First-principles data

When trigonal zinc tin selenide (ZnSnSe) (P3m1, trigonal) is calculated with HSE06, the bulk modulus B0 is 52 GPa.
When Y2C3 (I-43d) is calculated with LAK, the electronic density of states near the Fermi level (within about 0.4 eV) is 0.323 states/eV per atom.
We ran PET-OMat-S (machine-learned potential) on cubic intermetallic WPd3 (Pm-3n, cubic) (in the WNi3 lattice) and found that its bulk modulus B0 is 672 GPa.
When BaPbUCoO6 (P4/nmm) is calculated with r2SCAN (remark: doubtful), the net spin moment is 0.3 μB per atom.
When monoclinic Mg2MnIBr5 (Cm, monoclinic) (NSP calculation) is calculated with r2SCAN, the calculated bandgap energy is 0.0 eV.
When monoclinic intermetallic Cu3AuAg2Zn8 (Pm, monoclinic) is calculated with r2SCAN (remark: doubtful: the cell's symmetry or starting geometry may have kept it from a lower structure), the mean atomic volume is 15 Å³ per atom.
When MgAl2SnO6 (P-3m1) (at 1.5 GPa) is calculated with rev-vdW-DF2 (remark: doubtful: the gap is so narrow that the bands may be crossed or inverted), the calculated minimum direct band gap is 0.027 eV.
When tetragonal bismuth gallium aluminum nitride (BiGa2AlN4) (I-4, tetragonal) is calculated with LDA (remark: doubtful: it includes the strain energy of another functional's geometry), the ΔEf is -0.4 eV per atom.
We ran LDA on cubic cesium rubidium chloride (Cs3RbCl4) (Im-3m, cubic) and found that its calculated minimum direct band gap is 4.966 eV.
When a two-dimensional (2D) nanosheet of CdSnSeTe (biaxially strained in plane by -1%) is calculated with LDA (remark: doubtful: the smearing may have much effect on the result; without LO-TO splitting), the highest phonon wavenumber at q = 0 (without LO–TO splitting) is 187 1/cm.
When trigonal Ti2ZrSe2Te4 (P3m1, trigonal) (under biaxial strain of +0.8% in the (0001) plane) is calculated with PBEsol, the calculated bandgap energy is 0.0 eV.
When monoclinic zirconium titanium tungsten carbide (ZrTiW2C3) (Cm, monoclinic) is calculated with r2SCAN, the mean atomic volume is 12 Å³ per atom.
When tetragonal zinc copper oxide (Zn7CuO8) (P4/mmm, tetragonal) is calculated with PBEsol, the lowest ω_opt(Γ) (< 0 if imaginary) is 100.2 1/cm.
When orthorhombic copper indium tin antimonide (Cu4InSn2Sb) (Pmm2, orthorhombic) is calculated with N12, the electronic density of states near the Fermi level (within about 0.2 eV) is 0.363 states/eV per atom.
When tetragonal hafnium scandium phosphide (Hf3ScP2) (P-4m2, tetragonal) is calculated with GAM, the mean atomic volume is 17 Å³ per atom.
When triclinic Pb4Cd2O4BrCl3 (P1, triclinic) ((010) biaxial strain, ε∥ = +1.5%, ε⊥ = 0) is calculated with r2SCAN+rVV10+SOC, the CBM effective mass is 0.52 m₀.
When monoclinic Sn3Si3P8 (Pm, monoclinic) is calculated with PET-OMAD-S (machine-learned potential), the mean atomic volume is 23 Å³ per atom.
We ran r2SCAN on Sc6Cu4AlIn (Fmmm) and found that its unit-cell parameter a is 6.571 Å, its b-axis length is 6.574 Å, its lattice constant c is 20.41 Å, its ρ is 5.015 g cm⁻³ and its avg. NN distance rNN is 2.836 Å.
We ran r2SCAN on orthorhombic intermetallic Ti2Mo5Co (Pmmm, orthorhombic) and found that its ρ is 8.743 g cm⁻³, its avg. NN distance rNN is 2.646 Å, its unit-cell parameter a is 3.140 Å, its b-axis length is 4.392 Å, its lattice constant c is 8.738 Å and its Ti-site bond length averaged over the 14 nearest neighbours is 2.874 Å.
We ran vdW-DF-cx on rhombohedral intermetallic Cu4In2Sn (R-3m, rhombohedral) (remark: doubtful: it includes the strain energy of another functional's geometry) and found that its ΔEf is 0.3 eV per atom.
We ran r2SCAN on trigonal intermetallic Ni5AgIn9 (P31m, trigonal) ((0001) biaxial strain, ε∥ = +2%, ε⊥ = 0) (remark: doubtful) and found that its strain energy per atom is 10.28 meV/atom.
When Sr4Ag3Ga (Pmm2) (on the lattice of Sr4Zn3Ga) is calculated with r2SCAN, the bulk modulus B0 is 33 GPa.
When rhombohedral palladium selenide (Pd2Se3) (R-3m, rhombohedral) is calculated with LAK, the electronic density of states near the Fermi level (within about 0.2 eV) is 0.511 states/eV per atom.
We ran PBEsol on tetragonal lead germanide (PbGe3) (P-4m2, tetragonal) and found that its mean atomic volume is 27 Å³ per atom.
When rhombohedral scandium yttrium gallium nitride (Sc2Y2GaN5) (R-3m, rhombohedral) is calculated with LDA, the calculated bandgap energy is 0.3 eV.
We ran PBEsol+D3(BJ) on orthorhombic intermetallic ZnAl5 (Cmmm, orthorhombic) and found that its electronic density of states near the Fermi level (within about 0.2 eV) is 0.342 states/eV per atom.
When CaAs (P-62m) is measured, a = 7.858, c = 5.921 Å (diffraction). When hexagonal calcium arsenide (CaAs) (P-62m, hexagonal) is calculated with r2SCAN, the unit-cell parameter a is 7.871 Å, the lattice constant c is 5.926 Å, the ρ is 3.604 g cm⁻³, the avg. NN distance rNN is 2.773 Å and the minimum nearest-neighbour distance for Ca is 2.986 Å.
We ran PBEsol on triclinic intermetallic MnWCr10 (P-1, triclinic) and found that its mean atomic volume is 12 Å³ per atom.
When trigonal intermetallic Co3CuTi2 (P3m1, trigonal) (at 4.5 gigapascals) is calculated with EAM (force field), the mean atomic volume is 13 Å³ per atom.
We ran TM on monoclinic magnesium lead zinc telluride (Mg2PbZnTe4) (Pm, monoclinic) and found that its threshold energy for strong absorption (10 per micrometer) is 2.001 eV, its R(589 nm) is 34.76 %, its 589 nm refractive index is 3.755, its 589 nm extinction coefficient is 0.642, its 193 nm refractive index is 1.210 and its 193 nm extinction coefficient is 2.132.
We ran HSE06 on monoclinic cesium indium sulfide (CsIn5S8) (C2/m, monoclinic) and found that its calculated bandgap energy is 2.3 eV.
When tetragonal intermetallic CoCuAl2 (I4/mmm, tetragonal) (+2% [110] uniaxial strain) is calculated with PET-OMAD-S (machine-learned potential), the mean atomic volume is 12 Å³ per atom.